DFT results

formula & space group & case & expt. & functional & remark & result \\
\hline
YNi$_2$Al$_2$ & No. 139 & (100) slab, 6.0 Å thin film & - & DFT-PBEsol & - & surface energy 1.70 J/m2 \\
Cs2Tl3IBr4 & Cm & - & - & hybrid DFT (HSE06) & - & mean distance from I to its 2 nearest neighbours 3.397 Å; mean distance from Br to its 2 nearest neighbours 3.321 Å \\
Na$_3$WO$_3$F$_3$ & No. 146 & $\mathrm{W_{Na}}^{0}$ (site 3 of 3), vs. pure elements, 30 atoms/cell & - & DFT-PBEsol & - & formation energy 5.85 eV \\
Ta3Mo & P-1 & neutral Ta vacancy (site 3 of 3), 32-atom cell & - & MS-PBEl & - & density of states within about 0.4 eV of the Fermi level 0.995 states/eV per atom \\
LaVNiP$_2$ & No. 119 & (100) slab, 3.8 Å thin film & - & DFT (r2SCAN) & - & electron affinity 3.63 eV \\
ZrCuGaSe$_3$ & No. 63 & (110) slab, 10.8 Å thin film & - & hybrid DFT (HSE06) & - & calculated band gap 1.43 eV \\
VNi4Ga & P-1 & - & - & PET-OMat-S (machine-learned potential) & - & bulk modulus 181 GPa \\
MgNi2Ga & P4/mmm & - & - & DFT (r2SCAN) & - & volume 12.8 Å³/atom \\
Cu$_2$ZnSnSeTe$_3$ & No. 8 & - & - & DFT-PBEsol & - & lowest optical phonon at the zone centre (negative if imaginary) 49.88 cm⁻¹ \\
monoclinic ZrO2 & P21/c & - & volume = 11.74 Å³/atom (diffraction) & MACE-MPA-0 (machine-learned potential) & - & volume 12.3 Å³/atom \\
VSe & No. 62 & - & - & DFT (LDA) & - & density of states within about 0.4 eV of the Fermi level 0.864 states/eV per atom \\
CaScPt$_2$Al & No. 119 & (100) slab, 8.3 Å thin film & - & HSEsol & - & work function 3.42 eV \\
TeO3 & R-3c & (10-10) surface, 4.3 Å film & - & r2SCAN+D4 & doubtful: the cells may differ in a second way, such as a distortion that only some of them made, so their differences needn't come from the stated change & electron affinity 7.18 eV \\
Sr2NiCu & - & (10-10) film, about 7 Å thick (on the ordered crystal's own axes) & - & DFT (LDA) & doubtful & density of states within about 0.2 eV of the Fermi level 0.791 states/eV per atom \\
CaMo$_2$O$_6$ & No. 12 & - & - & hybrid DFT (HSE06) & - & net magnetic moment 0.22 μB/atom \\
Ni$_5$Cu$_4$ & No. 139 & - & - & PBEsol+DMFT & - & largest lasting moment of a d shell in the paramagnet 0.279 μB; largest instantaneous moment of a d shell 1.011 μB; mass enhancement of the quasiparticles 2.053 \\